First-principles data

monoclinic Tl2CeP2S7 (P21/c, no. 14) by DFT (PBE) -> μ_spin(Ce) 0.95 Bohr magnetons
CeB6 (Pm-3m) by r2SCAN0 -> μ_spin(Ce) 1.00 Bohr magnetons [experiment: ordered moment = 0.7 μB (CaB6 type, for Ce, 1.3 K)]
tetragonal cerium dicarbide by B3LYP -> μ_spin(Ce) 0.95 Bohr magnetons [experiment: ordered moment = 1.74 μB (for Ce, 5 K, neutron powder diffraction)]
CeCo3B2 (P6/mmm) by DFT (PBE) -> μ_spin(Ce) 0.00 Bohr magnetons, μ_spin(Co) 0.00 Bohr magnetons
skutterudite CeOs4P12 by BEEF-vdW -> μ_spin(Ce) 0.00 Bohr magnetons
orthorhombic CeNiC2 (Amm2, no. 38) by revPBE+D3 -> μ_spin(Ce) 0.28 Bohr magnetons [experiment: ordered moment = 0.25 μB (orthorhombic CeNiC2 type, for Ce, neutron diffraction)]
CeIn3 (Pm-3m) by optB86b-vdW -> μ_spin(Ce) 0.80 Bohr magnetons [experiment: ordered moment = 0.65 μB (AuCu3 type, for Ce)]
NaCeP2Se6 (P21/c) by PBE+D3 -> μ_spin(Ce) 0.98 Bohr magnetons
trigonal Ce2O3 (cerium(III) oxide) (P-3m1, no. 164) by optB88-vdW -> μ_spin(Ce) 0.83 Bohr magnetons
orthorhombic CePt (Cmcm, no. 63) by DFT (PBEsol) -> μ_spin(Ce) 0.35 Bohr magnetons
Ce3Pd3Bi4 (I-43d) by revTPSS -> μ_spin(Ce) 0.00 Bohr magnetons
C15 Laves phase CeIr2 by revPBE+D3 -> μ_spin(Ce) 0.00 Bohr magnetons
orthorhombic CsCeCdSe3 (Cmcm, no. 63) by rVV10 -> μ_spin(Ce) 0.99 Bohr magnetons
hexagonal Ce3Ga3Ge2O10S3 (P-62c, no. 190) by BEEF-vdW -> μ_spin(Ce) 0.94 Bohr magnetons
NaCl-type cerium monosulfide by rev-vdW-DF2 -> μ_spin(Ce) 0.56 Bohr magnetons [experiment: ordered moment = 0.57 μB (for Ce)]
orthorhombic CeSi (cerium monosilicide) (Pnma, no. 62) by PBE+D3 -> μ_spin(Ce) 0.53 Bohr magnetons